HSE06@PBE run on rutile SnO₂ (P4₂/mnm), (001)-plane biaxial strain: -1.6% finished: calculated band gap = 3.0 eV [experiment: SnO2 (P42/mnm): band gap 3.6 eV (n-type)]
LDA run on BaO (P4/nmm), on the lattice of PbO finished: frequency of the lowest Γ-point optical mode (negative values denote imaginary frequencies) = 131.9 cm-1
GGA-PBEsol run on δ2-MoN, uniaxial ε_[0001] = +1%, ε⊥ = 0 finished: D(E) averaged from about 0.2 eV below to about 0.2 eV above EF = 0.811 states/eV per atom, ⟨vF⟩ = 3.606 10⁵ m/s, strain energy = 1.630 meV atom⁻¹, axial stress under uniaxial loading (tensile positive) = 5.754 GPa
PBE+U run on Sr₃CrGaO₆ (R3̄c) finished: volume = 14 Å3/atom
TPSS run on brownmillerite Sr2In2O5 (Ima2), +1.6% uniaxial strain along [100], other dimensions held finished: calculated minimum direct band gap = 1.074 eV
PET-OMat-S+D3(BJ) (machine-learned potential) run on ZnCdCu₄Si₂Se₈ (Pm) finished: volume = 21 Å3/atom
SevenNet-l3i5 (machine-learned potential) run on ScGa₂AlO₆ (R3), 23% unlike-species pairs, R3 ordering finished: formation enthalpy = -2.5 eV atom⁻¹
GGA-PBEsol run on Ba2BiTaO6 (R-3), +2% uniaxial strain along [0001] finished: hole conductivity effective mass (directional harmonic mean) = 0.400 m₀, strain energy = 2.286 meV atom⁻¹, axial stress under uniaxial loading (tensile positive) = 2.409 GPa
r²SCAN run on KNiSnO₄ (Pnma) finished: maximum spin magnetic moment on a single atom = 1.910 μ_B
AM05 run on calcite-type VBO₃ (R3̄c), treated as non-magnetic (remark: doubtful: it includes the strain energy of another functional's geometry) finished: energy relative to the ferromagnetically initialized configuration = 697.4 meV per V atom
PET-OMAD-S (machine-learned potential) run on rock-salt LaAs (Fm-3m), -0.5% uniaxial strain along [111] finished: volume = 29 Å3/atom [experiment: unstrained LaAs (Fm-3m): volume 29.09 Å³/atom (diffraction)]
LDA run on rock-salt AlAs (Fm3̄m) finished: volume = 18 Å3/atom [experiment: AlAs (F-43m): volume 22.67 Å³/atom (diffraction)]
GGA-PBEsol run on MoCrSi₂ (P2₁) (remark: doubtful) finished: magnetization M = 0.1 μB per atom
SevenNet-0 (machine-learned potential) run on HfWTi₂O₈ (Pm), biaxially strained by +1% in the (001) plane, cell otherwise fixed finished: strain energy = 3.054 meV atom⁻¹, half-trace of the in-plane stress tensor (compression negative) = 4.023 GPa
GGA-PBEsol run on ZnAl₂GeN₄ (Pm) finished: CBM effective mass = 0.23 m₀
GGA-PBE run on BaZn₂ (Imma) finished: D(E) averaged from about 0.2 eV below to about 0.2 eV above EF = 0.672 states/eV per atom
PET-OMat-S (machine-learned potential) run on NaGdO₂ (I4₁/amd), biaxially strained by +3% in the (001) plane, cell otherwise fixed (remark: without LO-TO splitting) finished: highest optical phonon frequency at Γ = 392 cm-1
PBE+D3(BJ) run on InGaSSe (P6̄m2), (0001)-plane biaxial strain: +1.5% finished: cell length a = 3.865 angstrom, lattice constant c = 15.93 angstrom, volumetric mass density = 4.763 g/cm3, average nearest-neighbor distance ⟨dNN⟩ = 2.524 angstrom, shortest In–neighbor distance in the first coordination shell = 2.622 angstrom, longest In bond length in the first coordination shell = 2.782 angstrom
r²SCAN run on ZrTiS3Se (P3m1) (remark: doubtful: it includes the strain energy of another functional's geometry) finished: formation enthalpy = -1.5 eV atom⁻¹
PET-MAD-S 1.6 (machine-learned potential) run on orthorhombic FeS₂ finished: volume = 13 Å3/atom [experiment: volume 13.61 Å³/atom (diffraction)]
PW91 run on Sr3CaSe4 (Cmmm) finished: hole conductivity effective mass (directional harmonic mean) = 0.403 m₀
GGA-PBEsol run on Ti₂CS₂ (I4/mmm), in the unit cell of Hf₂CS₂ (remark: doubtful) finished: D(E) averaged from about 0.2 eV below to about 0.2 eV above EF = 0.360 states/eV per atom
r²SCAN run on KMgNiO₆I (P312), (0001)-plane biaxial strain: +1.2% finished: maximum spin magnetic moment on a single atom = 1.652 μ_B, strain energy = 3.167 meV atom⁻¹, half-trace of the in-plane stress tensor (compression negative) = 3.076 GPa
r²SCAN run on MgAl₃B₈ (Pmmm) finished: calculated band gap = 0.0 eV
BLYP run on SrBi₂O₆ (P3̄1m), uniaxially strained by -1.5% along [0001] finished: strain energy = 0.789 meV atom⁻¹, axial stress under uniaxial loading (tensile positive) = -0.902 GPa
LAK run on Sb₂Se₃, freestanding sheet finished: CBM depth below vacuum = 4.8 eV
LDA run on In₃P₂As (P3m1), (0001)-plane biaxial strain: +1.5% finished: strain energy = 4.807 meV atom⁻¹, half-trace of the in-plane stress tensor (compression negative) = 1.948 GPa
GGA-PBE run on Hf₃NbFe₈ (P3m1), uniaxially strained by +1.6% along [0001] finished: volume = 14 Å3/atom
HSE06+D3(BJ) run on Al4PAs3 (Cm), on the lattice of Ga4PAs3 finished: calculated band gap = 2.2 eV
LDA run on Ga₂SeS (P6̄m2) (remark: without LO-TO splitting) finished: highest optical phonon frequency at Γ = 351 cm-1 [experiment: GaSe0.5S0.5 (alloy, layered hexagonal, P63/mmc): highest zone-centre phonon 340 cm⁻¹ (Raman spectroscopy)]
GGA-PBEsol run on TiV2NbO8 (Cmmm), +2.4% biaxial strain in the (100) plane, other dimensions held finished: magnetization M = 0.2 μB per atom
r2SCAN+rVV10 run on Hf₃Ti₅N₈ (P2/m), (001)-plane biaxial strain: +3% finished: calculated band gap = 0.0 eV